## Ti2InN [P63/mmc, hexagonal]
PBEsol+SOC results
computed band gap: 0.00 eV
measured: band gap 0 eV (Cr2AlC type, a metal, no gap)

## Hf4B2GeZn [P-6m2]
HISS results
computed band gap: 0.00 eV

## B8 BaO, -3% (10-10) biaxial strain, out-of-plane dimension fixed
r2SCAN+D4 results
computed band gap: 2.83 eV
measured: unstrained BaO (phase not stated): band gap 3.8 eV (123 to 303 K)

## Al7Sb5As2 [R3m], at 4.5 GPa
GGA-PBEsol results
computed band gap: 0.55 eV

## FeBr3 [R-3, rhombohedral]
HISS results
remark: doubtful: the k-points may have missed a band edge, or a crossing of bands
computed band gap: 3.14 eV

## AuNa2AsS4 [Pmn21, orthorhombic], keeping the AgNa2AsS4 lattice
TASK results
computed band gap: 1.61 eV

## InAl3PBi3 [Pmm2, orthorhombic], keeping the InGa3PBi3 lattice
r²SCAN results
computed band gap: 0.00 eV

## Hf3Fe2Ni [I4/mmm, tetragonal], I4/mmm-ordered, unlike-pair fraction 56%
HSE results
computed band gap: 0.00 eV

## Y6ScInN8 [P2/m, monoclinic], under biaxial strain of -1.5% in the (100) plane
HSE results
computed band gap: 1.43 eV

## ZnAl2GeO6 [R3, rhombohedral]
WC results
computed band gap: 3.42 eV

## CrNi2Al [Fm-3m]
LDA (VWN) results
computed band gap: 0.00 eV

## Cd6TiO8 [Fm-3m, cubic], external pressure of 2 GPa
LC-ωPBE results
computed band gap: 6.93 eV

## Zr4RuAlC2 [P-6m2, hexagonal]
r²SCAN results
computed band gap: 0.00 eV

## SnPtS4 [P-4m2, tetragonal], +3% [001] uniaxial strain, lateral dimensions fixed
HSE results
computed band gap: 2.28 eV

## TiGe2O6 [P-31m, trigonal]
TPSS results
computed band gap: 2.14 eV

## CaPt2AlGa [P4/nmm, tetragonal]
HSE results
computed band gap: 0.00 eV

## CaY2Au2AgIn3 [Imm2]
r2SCAN+rVV10+SOC results
computed band gap: 0.00 eV

## B20 CoSi [P213, cubic], +2% [111] uniaxial strain, lateral dimensions fixed
HSE results
computed band gap: 0.00 eV

## MoAlO2 [R-3m, rhombohedral], external pressure of 4 GPa
HSE results
computed band gap: 0.00 eV

## BaCaAg2As2 [P-3m1]
r2SCAN0 results
computed band gap: 1.42 eV

## Pb2HfS4 [Pbam, orthorhombic]
DD-RSH-CAM results
computed band gap: 2.01 eV

## AuSi4Sb2 [C2/m, monoclinic], under biaxial strain of -1% in the (001) plane
HISS results
computed band gap: 0.00 eV

## RuCo2NiRh2Al6 [Pmm2, orthorhombic]
GGA-PBEsol results
computed band gap: 0.00 eV

## MnBPb [P21/m]
optPBE-vdW results
computed band gap: 0.00 eV

## Ru4CoAu4 [I4/mmm, tetragonal], -3.6% (100) biaxial strain, out-of-plane dimension fixed
HISS results
computed band gap: 0.00 eV

## SnHfMoS6 [P3m1, trigonal], external pressure of 2 GPa
r2SCAN+rVV10 results
computed band gap: 0.00 eV

## Mo2C [Pbcn], +0.5% biaxial strain in the (100) plane
HSE results
computed band gap: 0.00 eV
measured: unstrained Mo2C (Pbcn): band gap 0 eV (a metal, no gap)

## Mn3Ga [Pmm2, orthorhombic]
GGA-PBEsol results
remark: doubtful
computed band gap: 0.00 eV
measured: Mn3Ga (tetragonal DO22, I4/mmm): band gap 0 eV (a metal, no gap)

## InSb4Te7 [P-3m1], +1.6% biaxial strain in the (0001) plane
r2SCAN+D3(BJ) results
computed band gap: 0.00 eV

## Cs4RbCuSb2 [R-3m, rhombohedral]
DFT-LDA results
computed band gap: 0.31 eV

## HgZn5STe3Se2 [Pm, monoclinic]
TASK results
computed band gap: 1.42 eV

## Fe5Pt2PdNi2 [P4/mmm, tetragonal], under biaxial strain of +2.4% in the (100) plane
BLYP results
computed band gap: 0.00 eV